DFT results

PBE run on Sc2GaN3 [Immm], under 10 GPa finished: longest distance from Ga to its first shell of neighbours = 2.219 Å, change in volume = -4.520 %
PET-OMat-S (machine-learned potential) run on kappa-Al2O3, -2.4% biaxial strain parallel to (010) finished: energy relative to the unstrained cell = 12.82 meV/atom, mean in-plane stress, positive in tension = -9.373 GPa
PET-MAD-S 1.6 (machine-learned potential) run on ZrVW [Imma] finished: volume = 17.6 Å³/atom
PBE+D3(BJ) run on InSb, sheet finished: work function = 4.65 eV
PBEsol run on Ba2LaCu3O6 [P4/mmm], cell parameters taken from Ba2LaAg3O6 finished: largest spin moment on one atom = 0.194 μB
PBEsol run on CdGeS2 [I4/mcm] finished: density of states within about 0.4 eV of the Fermi level = 0.261 states/eV per atom
GW (G₀W₀@PBE) run on InAlSb2 [R3m], -1% axial strain in the [0001] direction finished: computed band gap = 0.85 eV
PBE run on HfTaC2 [P4/mmm], at 15 GPa finished: volume = 11.3 Å³/atom
LAK run on Sr2HfRuO6 [I4/m] finished: magnetic moment = 0.20 μB/atom
revTPSS run on TiZrCN [P4/mmm], +3% axial strain in the [100] direction finished: density of states within about 0.2 eV of the Fermi level = 0.329 states/eV per atom, mean Fermi velocity = 6.198 10⁵ m/s, energy relative to the unstrained cell = 11.56 meV/atom, uniaxial stress, positive in tension = 11.35 GPa
SCC-DFTB (tight binding) run on BC8 Si, -1% biaxial strain parallel to (001) finished: volume = 18.2 Å³/atom [lab value: unstrained Si (Ia-3): volume = 18.26 Å³/atom (diffraction)]
MACE-MPA-0 (machine-learned potential) run on Bi2CoAlO6 [P4/mmm] finished: shear modulus (Hill average) = 84.72 GPa, Young's modulus (Hill average) = 212.0 GPa, elastic constant C11 = 262.4 GPa, elastic constant C12 = 65.57 GPa, elastic constant C13 = 95.11 GPa, elastic constant C33 = 242.7 GPa